{"formula": "orthorhombic AlMn2Rh3", "sg": "Cmmm", "xc": "r2SCAN", "volume [Å³/atom]": 13.7}
{"formula": "PrFeO3", "sg": "Pnma", "xc": "r2SCAN+U", "volume [Å³/atom]": 12.1, "expt.": "volume 11.90 Å³/atom (diffraction)"}
{"formula": "orthorhombic CoDy6Te2", "sg": "Amm2", "case": "without spin polarization", "xc": "r2SCAN", "density [g/cm³]": 9.10, "states at Fermi level [per eV per atom]": 1.046}
{"formula": "CaSbO2Cl", "sg": "P21/m", "xc": "diffusion Monte Carlo on cohesion (with LDA's fixed nodes, against r2SCAN+rVV10)", "correction by diffusion Monte Carlo to the cohesive energy [eV per atom]": -0.14}
{"formula": "cubic InMnNiRh(331) surface", "sg": "F-43m", "xc": "r2SCAN", "surface energy [J/m2]": 1.72}
{"formula": "WMn", "sg": "Pm-3m", "xc": "r2SCAN", "formation energy [eV/atom]": 0.27}
{"formula": "Zr3GeO8", "sg": "I-42m", "xc": "r2SCAN", "calculated least direct gap [eV]": 4.77}
{"formula": "Rb2HgSnS4", "sg": "I-42m", "xc": "HSE06", "calculated band gap [eV]": 2.94}
{"formula": "orthorhombic Al4CaFe", "sg": "Pmma", "xc": "r2SCAN", "volume [Å³/atom]": 17.8}
{"formula": "cubic Co2GaGe", "sg": "Fm-3m", "xc": "r2SCAN", "shear modulus [GPa]": 56, "Young's modulus [GPa]": 152}
{"formula": "tetragonal AlCu2InSe4", "sg": "I-4", "xc": "the RPA on formation and cohesion (on r2SCAN's orbitals)", "remark": "from fcc In", "formation energy by the RPA [eV per atom]": -0.713}
{"formula": "tetragonal As4Ga2MgSi", "sg": "I-42m", "xc": "r2SCAN+rVV10", "bulk modulus [GPa]": 71}
{"formula": "pyrochlore Lu2O7Sn2", "xc": "r2SCAN", "shear modulus [GPa]": 105, "Young's modulus [GPa]": 267}
{"formula": "MnNi7", "sg": "Fm-3m", "xc": "r2SCAN", "largest atomic moment [μB]": 3.51, "magnetisation [T]": 1.15, "size of the spin polarisation at Fermi level [%]": 67, "lead of parallel spins over the best other order [meV per magnetic atom]": 87}
{"formula": "orthorhombic Ge3Ni2O8", "sg": "Cmce", "xc": "r2SCAN+U", "shear modulus [GPa]": 87, "Young's modulus [GPa]": 224}
{"formula": "chalcopyrite CuBSe2", "sg": "I-42d", "case": "(102) surface", "xc": "r2SCAN", "surface energy [J/m2]": 0.38}